{"formula": "HfGeTe", "sg": "P4/nmm", "case": "face: (0 0 1)", "xc": "r2SCAN, with faces that a learned potential relaxed and DFT didn't", "formation energy of a 5 nm particle, from slabs that a learned potential relaxed and DFT didn't [eV per atom]": -0.573}
{"formula": "F4O2RbTl3", "sg": "Pmc21", "case": "(010)-oriented surface", "xc": "r2SCAN+rVV10", "ionization energy [eV]": 6.67}
{"formula": "LiSnBr3", "sg": "R3c", "xc": "DD-RSH-CAM with spin-orbit coupling", "calculated band gap [eV]": 4.45}
{"formula": "LaNi2Si4Tb", "sg": "Amm2", "case": "(011)-oriented surface", "xc": "the study of adsorption in HSE06+D4 (starting from PBEsol's structures)", "adsorption energy of N by HSE06+D4 [eV]": -1.43}
{"formula": "LaRuSi", "sg": "P4/nmm", "case": "(001)-oriented surface", "xc": "RPBE", "barrier to splitting gaseous N2 in RPBE [eV]": 0.71, "transition-state energy for splitting N2 in RPBE [eV]": 0.71, "adsorption energy of whole N2 in RPBE [eV]": -0.39}
{"formula": "Ba2Rh5B4", "sg": "C2/m", "case": "(40-1) surface", "xc": "DFT (r2SCAN)", "surface energy [J/m2]": 1.00}
{"formula": "Ac2I2Pb", "sg": "P-3m1", "xc": "vdW-DF-cx", "energy of formation [eV/atom]": -1.11}
{"formula": "Cu2GePbS4", "sg": "P3121", "xc": "hybrid DFT (HSE06)", "calculated least direct gap [eV]": 2.41, "observed": "Cu2GePbS4 (P31): smallest direct gap = 1.78 eV (powder, diffuse reflectance)"}
{"formula": "BP, doped with 10^19.05 cm⁻³ Si, grown at 1100 °C with anion share 0.4", "xc": "VASP (PBEsol with hybrid band edges)", "remark": "in holes, at the solubility limit", "log10 of the doping limit per cm³": 18.12}
{"formula": "α-scandium", "case": "(0001)-oriented surface", "xc": "DFT (PBE)", "surface energy [J/m2]": 1.27}
{"formula": "BBa3O3P", "sg": "P63/mmc", "xc": "DFT (r2SCAN)", "density [g/cm³]": 4.65, "energy above competing phases [meV/atom]": -38, "cohesive energy [eV/atom]": 5.53}
{"formula": "AuO16Pt7", "sg": "P-1", "xc": "DFT (r2SCAN)", "net moment [μB/atom]": 0.00}
{"formula": "MgAu9", "sg": "P-3m1", "xc": "DFT (r2SCAN)", "energy of formation [eV/atom]": -0.16}
{"formula": "Al8Cu4Gd", "sg": "I4/mmm", "xc": "DFT (r2SCAN)", "volume [Å³/atom]": 15.0}
{"formula": "antifluorite potassium oxide", "xc": "hybrid DFT (HSE06)", "calculated least direct gap [eV]": 3.66}
{"formula": "SnSe doped to 10^19.92 cm⁻³ with sodium and grown at 700 °C with the anion chemical potential a fraction 1 of the way from the anion-poor to the anion-rich limit", "xc": "HSE (33% exact exchange) defect energies in mass action", "log10 of the holes per cm³": 20.06, "log10 of the compensating charge per cm³": 17.06, "supersaturation [eV]": -0.0518}